DFT results

We ran SOGGA11 on Zn₅Si in #189 (same cell size and shape as Cu₅Si) (remark: doubtful) and found that its average DOS within approximately ±0.2 eV of the Fermi level is 0.307 states/eV per atom. We ran MACE-MPA-0 (machine-learned potential) on AlCd₃ScO₆ in #160 (remark: without LO-TO splitting) and found that its highest phonon wavenumber at q = 0 (without LO–TO splitting) is 634 1/cm. When ordered In₀.₇₅Al₀.₂₅Sb₀.₂₅As₀.₇₅ in #25 is calculated with HSE12+SOC, the calculated minimum direct band gap is 0.808 eV and the directionally averaged hole effective mass (harmonic mean) is 0.115 m_e. We ran DFT (r2SCAN) on Al₆GaBN₈ in #216 (pressure: 3 GPa) and found that its lowest q = 0 optical phonon frequency ν_opt (minus sign if imaginary) is 202.7 1/cm, its lattice thermal conductivity (κxx + κyy + κzz)/3 at 300 K is 36.78 W/m-K and its directionally averaged lattice thermal conductivity at 300 K without isotope scattering is 37.62 W/m-K. We ran hybrid DFT (HSE06) on germanium-III (+1.5% biaxial strain parallel to (001)) and found that its a-axis lattice constant is 6.027 Å, its c-axis lattice parameter is 7.013 Å, its ρ is 5.681 g/cm³, its mean nearest-neighbour distance is 2.501 Å, its minimum first-shell distance around Ge is 2.501 Å and its longest Ge bond length in the first coordination shell is 2.524 Å. Experiment gives Ge (γ, tP12, P43212) a density of 5880 kg/m³ (metastable, decompressed from high pressure). Experiment gives unstrained Ge (st12, P43212) a = 5.93, c = 6.98 Å. When VNbTaN₃ in #143 is calculated with PET-OMat-S (machine-learned potential), the GH is 142.6 GPa, the modulus of elasticity (Hill average) is 366.1 GPa, the elastic stiffness c11 is 454.7 GPa, the elastic stiffness c12 is 216.4 GPa, the elastic stiffness c13 is 154.7 GPa and the elastic stiffness c33 is 577.0 GPa. We ran DFT (LDA) on YLa₃O in #221 (remark: without LO-TO splitting) and found that its highest phonon wavenumber at q = 0 (without LO–TO splitting) is 309 1/cm. When tetradymite-type Sb₂SeTe₂ is calculated with rVV10, the volume per atom is 32 A^3/atom. In experiments on Sb2SeTe2 (R-3m), the volume is 30.32 Å³/atom (302 K, diffraction). We ran evGW0@r2SCAN on IrPS in #198 and found that its calculated energy band gap is 2.2 eV. When Cu₂TeF₆ in #148 is calculated with DFT (LDA), the volume per atom is 11 A^3/atom. We ran DFT (r2SCAN) on ScPd2Mg2 in P-3m1 and found that its resistivity ρ at 300 K is 15 uOhm cm. When GaInTe₅ in #82 is calculated with DFT-PBEsol, the speed of sound (longitudinal, polycrystalline) is 2.665 km/s, the speed of sound (shear waves, polycrystal) is 1.664 km/s and the θD from elastic constants is 172.5 K. When AlLaCa₂N in #123 is calculated with HISS, the lowest q = 0 optical phonon frequency ν_opt (minus sign if imaginary) is 66.72 1/cm. When ordered Sc₀.₅Al₀.₂₅Ga₀.₂₅N in #12 is calculated with DFT-PBEsol, the ε(0) is 37. We ran SOGGA11-X on K2TaNbO6 in Imm2 and found that its calculated energy band gap is 5.5 eV. In the lab, KTa0.5Nb0.5O3 (alloy) shows a band gap of 3.6 eV. When ordered BeSnP₁.₅As₀.₅ in #5 is calculated with DFT (r2SCAN), the calculated energy band gap is 1.1 eV. We ran HSE06+D3(BJ) on Th₃Te₃H₃IBr₂ in #8 and found that its calculated energy band gap is 2.5 eV. We ran hybrid DFT (HSE06) on Cu₂SiS₃ in #44 (-2.25% biaxial strain parallel to (010)) and found that its volume per atom is 17 A^3/atom. When GaAlMg₃Se₆ in #160 is calculated with DFT-PBEsol, the lowest q = 0 optical phonon frequency ν_opt (minus sign if imaginary) is 21.50 1/cm. We ran DFT (r2SCAN) on NiCu₄ in #12 and found that its average nearest-neighbor distance at the 12-coordinate Ni site is 2.507 Å. We ran r2SCANh on ordered CaS₀.₅Se₀.₅ in #166 (-0.75% biaxial strain parallel to (0001)) and found that its calculated energy band gap is 3.1 eV. When PbB₂Se₂S₂ in #5 is calculated with DFT-PBEsol, the GH is 25.79 GPa, the modulus of elasticity (Hill average) is 65.69 GPa, the highest Gamma-point phonon wavenumber of the calculated cell is 749.6 1/cm, the E_mix (ref. PbB₂Se₄ and PbB₂S₄, both I422) is 4.812 meV/atom, the polycrystalline Poisson's ratio ν (Hill average) is 0.273 and the speed of sound (longitudinal, polycrystalline) is 3.942 km/s. We ran DFT-PBEsol on rock-salt SrSe in Fm-3m and found that its ρ is 4.635 g/cm³, its mean nearest-neighbour distance is 3.102 Å, its a-axis lattice constant is 6.204 Å and its average nearest-neighbor distance at the 6-coordinate Sr site is 3.102 Å. In the lab, SrSe (Fm-3m) shows a density of 4.53 g/cm³ (NaCl type, calculated (X-ray) density) and a = 6.246 Å (rock salt). When In₂Ir₂Sr in #139 is calculated with DFT-PBEsol, the compression modulus is 109 GPa.